Ca2Fe2OS2F2 (I4/mmm) was studied in hybrid DFT (HSE06), where its average volume per atom equals 15 Å3/atom. Within hybrid DFT (HSE06), Zr2Zn2GaGe (P-6m2) is found to have an average volume per atom of 17 Å3/atom. GaAlSeS (P3m1) was studied in r²SCAN+D3(BJ), where its average volume per atom equals 23 Å3/atom. Within rev-vdW-DF2, ZrGa2-type TiAl2 is found to have an average volume per atom of 16 Å3/atom. Experimentally, it has a volume of 16.09 Å³/atom (diffraction).